DFT results

Q: What does HSE12 give for Zr8W in I4/mmm (-0.5% biaxial strain in the (001) plane)?
A: The mean density of states in a window of roughly ±0.2 eV centred on E_F is 1.182 states/eV per atom.

Q: What does HSE06 give for hexagonal Os₆BSi₂ in P-62m, No. 189?
A: The mean density of states in a window of roughly ±0.2 eV centred on E_F is 0.478 states/eV per atom.

Q: What does TM give for hexagonal TeS in P6₃mc, No. 186?
A: The mean density of states in a window of roughly ±0.2 eV centred on E_F is 0.361 states/eV per atom, the average electron speed at the Fermi level is 2.353 10⁵ m/s and the total energy with respect to the P1 structure is 491.7 meV/atom.

Q: What does rev-vdW-DF2 give for CaIn2Sb in P4/mmm?
A: The mean density of states in a window of roughly ±0.2 eV centred on E_F is 0.426 states/eV per atom.

Q: What does r²SCAN+D3(BJ) give for TiAsS4 in P2/m?
A: The mean density of states in a window of roughly ±0.2 eV centred on E_F is 0.327 states/eV per atom.

Q: What does HSE06 give for WTaCo3Ir in R3m?
A: The mean density of states in a window of roughly ±0.2 eV centred on E_F is 0.514 states/eV per atom.

Q: What does LAK give for bcc tungsten?
A: The mean density of states in a window of roughly ±0.2 eV centred on E_F is 0.332 states/eV per atom and the average electron speed at the Fermi level is 8.636 10⁵ m/s.

Task: estimate the AM05 result for cubic Hf₃Fe in Pm-3n, No. 223 (remark: not the ground state).
Answer: mean density of states in a window of roughly ±0.2 eV centred on E_F 1.452 states/eV per atom, spin polarization near the Fermi level -13.32 % and largest local spin magnetic moment μ_spin 1.254 μB

Q: What does HSE06 give for tetragonal Cu₂AuGaSe₄ in I-42m, No. 121 ((100) in-plane biaxial strain of +2%) (remark: doubtful: the average over energy may be far from the value at the Fermi level itself, and can even change the other way)?
A: The mean density of states in a window of roughly ±0.2 eV centred on E_F is 0.466 states/eV per atom.

Q: What does HISS+SOC give for tetragonal AgInPb₅ in P4/mmm, No. 123?
A: The mean density of states in a window of roughly ±0.2 eV centred on E_F is 0.383 states/eV per atom.

Task: estimate the PBEsol result for cubic WPd₃ in Pm-3n, No. 223.
Answer: mean density of states in a window of roughly ±0.2 eV centred on E_F 0.338 states/eV per atom, G_H 68.29 GPa, isotropic Young's modulus in the Voigt–Reuss–Hill (VRH) scheme 187.9 GPa, single-crystal elastic constant C11 485.9 GPa, single-crystal elastic constant C12 134.5 GPa and single-crystal elastic constant C44 31.76 GPa

Q: What does HSE06 give for monoclinic Nb₃V₂Te₄ in Cm, No. 8 (at the lattice parameters of Ta₂Nb₃Te₄)?
A: The mean density of states in a window of roughly ±0.2 eV centred on E_F is 0.517 states/eV per atom.

Task: estimate the HSE06 result for BaCo2Ge in P63/mmc (at 6 GPa).
Answer: mean density of states in a window of roughly ±0.2 eV centred on E_F 0.253 states/eV per atom, spin polarization near the Fermi level -27.66 % and largest local spin magnetic moment μ_spin 1.889 μB

Task: estimate the PBEsol result for orthorhombic USn₂ in Cmmm, No. 65.
Answer: mean density of states in a window of roughly ±0.2 eV centred on E_F 2.082 states/eV per atom, spin polarization near the Fermi level 64.48 % and largest local spin magnetic moment μ_spin 2.080 μB
Experimentally, USn2 (Cmmm) has an ordered moment of 1.56 μB (for U, 1.5 K, neutron powder diffraction).

Q: What does r²SCAN+D3(BJ)-ATM give for 6R-TaSe2 in R3m (at 4.5 GPa)?
A: The mean density of states in a window of roughly ±0.2 eV centred on E_F is 0.542 states/eV per atom.

Q: What does r²SCAN give for cubic TaCo in Pm-3m, No. 221 ((001) in-plane biaxial strain of -3%) (remark: not the ground state)?
A: The mean density of states in a window of roughly ±0.2 eV centred on E_F is 0.376 states/eV per atom, the average electron speed at the Fermi level is 4.581 10⁵ m/s, the spin polarization near the Fermi level is 43.81 % and the largest local spin magnetic moment μ_spin is 1.655 μB.